First-principles data

Calculations on IrCo2Ag in P3m1 with revPBE yield a net moment of 0.93 μB per atom. Calculations on FeB2N3 in R32 (FM ordering) with DFT-PBEsol yield a lattice constant a of 4.464 Å, a lattice constant c of 18.48 Å, a density of 3.734 g/cm³ and a mean distance to the nearest neighbour of 1.510 Å. With SevenNet-0 (machine-learned potential), we obtain for AuGaSSe in I212121 (remark: doubtful: it relaxed to a cell whose proportions differ from the given one's by over 8%) a lowest optical phonon at the zone centre (negative if imaginary) of 31.37 cm⁻¹. With SevenNet-0 (machine-learned potential), we obtain for SrTiO3 in Pm-3m (on the lattice of SrFeO3) a bulk modulus of 185 GPa. Experiment gives unstrained SrTiO3 (Pm-3m) a bulk modulus of 174.1 GPa (adiabatic). With PBE+D3(BJ), we obtain for Bi2Sb4Se2Te7 in Cm (+3% equibiaxial strain in (100)) a lattice constant a of 21.74 Å, a lattice constant b of 4.383 Å, a lattice constant c of 10.50 Å, a density of 6.659 g/cm³, a mean distance to the nearest neighbour of 2.974 Å and a shortest distance from Sb to its first shell of neighbours of 2.775 Å. Calculations on Zr9Fe7Ga14 in Fm-3m with DFT-PBE yield a net moment of 0.00 μB per atom. Calculations on CoCuSn2 in P-3m1 with MS2 yield a density of states within about 0.2 eV of the Fermi level of 0.582 states/eV per atom and a mean Fermi velocity of 5.966 10⁵ m/s. With MS2, we obtain for a freestanding sheet of SnO (+3% uniaxial strain along the shortest lattice vector, other dimensions fixed) an electron affinity of 2.51 eV. Calculations on tetragonal GeS2 in I-42d with RPBE+D3 yield a calculated smallest direct gap of 2.573 eV. Calculations on HfO2 in P42/nmc (-2.4% uniaxial strain along [001]) with DFT-PBEsol yield an energy relative to the unstrained cell of 7.166 meV/atom and a uniaxial stress, positive in tension of -8.708 GPa. Calculations on Ni2GeSi in Pmc21 (+2.4% biaxial strain in the (001) plane, other dimensions held) with DFT-PBEsol yield a mean distance to the nearest neighbour of 2.316 Å, a shortest distance from Ni to its first shell of neighbours of 2.292 Å and a longest distance from Ni to its first shell of neighbours of 2.823 Å. With DFT (LDA), we obtain for CdZnSSe in Pmm2 (+1% biaxial strain in the (010) plane) a calculated band gap of 1.02 eV. In experiments on Cd0.5Zn0.5S0.5Se0.5 (wurtzite, P63mc), the band gap is 2.43 eV (film, 300 K, optical transmission). Calculations on CdHgZn2Te4 in Cm with PET-MAD-S 1.6 (machine-learned potential) (remark: without LO-TO splitting) yield a top optical phonon of 175 cm⁻¹. Calculations on WAl5 in P6322 with PET-OMat-S (machine-learned potential) yield an energy of formation of -0.15 eV per atom. Calculations on KYZr2O6 in Amm2 with PBE0@PBE yield a calculated band gap of 6.37 eV. Calculations on K2BrI in P4/mmm with DFT-PBE yield a calculated band gap of 3.13 eV.